First-principles data

With PET-OMat-S (machine-learned potential), we obtain for NaCl-type scandium phosphide a B0 of 91 GPa.

With PET-OMAD-S (machine-learned potential), we obtain for HfTaAlC in P-3m1 (P-3m1 order with 17% unlike pairs) a B0 of 153 GPa.

With LDA, we obtain for HgSe2 in Pa-3 a B0 of 60 GPa.

Calculations on fcc lanthanum in Fm-3m, #225 with WC yield a B0 of 27 GPa. Experimentally, it has a bulk modulus of 23.1 GPa (fcc).

Calculations on h-scandium nitride in P6_3/mmc, #194 with PBEsol yield a B0 of 172 GPa. In experiments on ScN (Fm-3m), the bulk modulus is 221 GPa (powder, synchrotron XRD in a diamond anvil cell to 53.9 GPa).

Calculations on ThCoSn4 in Cmcm with PET-OMat-S (machine-learned potential) (remark: doubtful: it relaxed to a cell whose proportions differ from the given one's by over 8%) yield a B0 of 80 GPa.

With SevenNet-0 (machine-learned potential), we obtain for tetragonal In5P2Sb3 in I-4m2, #119 a B0 of 40 GPa.

With SevenNet-0 (machine-learned potential), we obtain for PbRuO3 in Pm-3m a B0 of 169 GPa. When PbRuO3 (orthorhombic perovskite Pbnm, Pnma) is measured, the bulk modulus is 189.8 GPa (powder, 300 K, synchrotron XRD in diamond anvil cell).

With LDA, we obtain for orthorhombic CdHgSSe in Pmm2, #25 a B0 of 60 GPa.

Calculations on Nowotny–Juza lithium zinc nitride with MACE-MPA-0 (machine-learned potential) yield a B0 of 121 GPa.

Calculations on tetragonal PtNiAl4 in I422, #97 with RPBE yield a B0 of 125 GPa.

Calculations on orthorhombic Cd2ZnSe3 in Imm2, #44 with PBEsol yield a B0 of 56 GPa.

Calculations on Ta2CrC2 in R-3m with PET-OMat-S (machine-learned potential) yield a B0 of 227 GPa.

Calculations on tetragonal MgCdSe2 in I-42d, #122 with MACE-MPA-0 (machine-learned potential) yield a B0 of 42 GPa.

Calculations on cubic Ru2CoSn in Pm-3m, #221 with SevenNet-l3i5 (machine-learned potential) yield a B0 of 206 GPa.

With PET-OMat-S (machine-learned potential), we obtain for rhombohedral In3GaScN5 in R3m, #160 a B0 of 128 GPa.